Simulation summary

Calculations on a sheet of CdSiS3 with DFT-r2SCAN yield a calculated band gap E_g of 0.00 eV.
With DFT-PBE, we obtain for hexagonal BaPtIn (P-6m2, hexagonal) an average DOS within approximately ±0.2 eV of the Fermi level of 0.747 states/eV per atom and a Fermi-surface average of v_F of 4.389 10⁵ m/s.
Calculations on zinc-blende InP (F-43m, cubic) (+2% strain applied along the [111] axis) with RPBE yield a mean atomic volume of 27.4 Å³/atom. In experiments on unstrained InP (F-43m), the volume is 25.41 Å³/atom (diffraction).
Calculations on HfTiO4 (Pmmm) (+2.25% shear strain between [100] and [010]) with DFT-PBE yield a hole eff. mass (directional harmonic avg.) of 2.371 m₀, an energy difference ΔE with respect to the unstrained lattice of 1.989 meV atom⁻¹ and a shearing stress of 2.409 GPa.
With DFT-PBE, we obtain for tetragonal Y2NiAlO6 (P4/mmm, tetragonal) (P = 4.5 GPa) (remark: doubtful) a largest local magnetic moment (spin contribution) of 0.326 μ_B.
With GW (G₀W₀@LDA), we obtain for tetragonal perovskite BaTiO3 ((100)-plane biaxial strain: +3%) a calculated lowest direct bandgap of 3.979 eV. As measured, unstrained BaTiO3 (tetragonal, P4mm) has a smallest direct gap of 3.13 eV (single crystal, 298 K, from k^2 extrapolation, optical absorption edge).
Calculations on alpha-cristobalite SiO2 with DFT-PBE yield a mean atomic volume of 15.2 Å³/atom. In the lab, it shows a volume of 14.11 Å³/atom (10 K, diffraction).
With DFT-PBEsol, we obtain for monoclinic Pb9Si2C5 (Pm, monoclinic) an average DOS within approximately ±0.4 eV of the Fermi level of 0.400 states/eV per atom.
Calculations on LaYAl2O6 (R32) (-1% uniaxial strain along [0001]) with DFT-r2SCAN yield a mean atomic volume of 10.5 Å³/atom.
With SevenNet-0 (machine-learned potential), we obtain for trigonal Co3Pt4Sn4 (P3m1, trigonal) a formation energy per atom of -0.20 eV per atom.
Calculations on hexagonal InBN2 (P-6m2, hexagonal) with DFT-PBE yield a mean atomic volume of 11.9 Å³/atom.
With DFT-PBE, we obtain for RbTlBi2O4 (C2) (-2% uniaxial strain along [100]) an energy difference ΔE with respect to the unstrained lattice of 0.771 meV atom⁻¹ and a uniaxial stress (tension positive) of -0.532 GPa.
Calculations on orthorhombic B2NP (Imm2, orthorhombic) with rVV10 yield a mean atomic volume of 12.9 Å³/atom.
With DFT-PBEsol, we obtain for MoB2 (P63/mmc) a bulk modulus of 316 GPa. Experiment gives MoB2 (R-3m) a bulk modulus of 314 GPa (powder, synchrotron XRD in diamond anvil cell to 24.1 GPa).
With DFT-r2SCAN, we obtain for orthorhombic TaRuNiCo (Pmmm, orthorhombic) a magnetic moment per atom of 0.35 μB per atom.
Calculations on CaPbTi2O5S (Amm2) (at 5 GPa) with DFT-PBE yield a distance from Ti to its farthest first-shell neighbor of 1.933 Å and a relative volume variation of -5.353 %.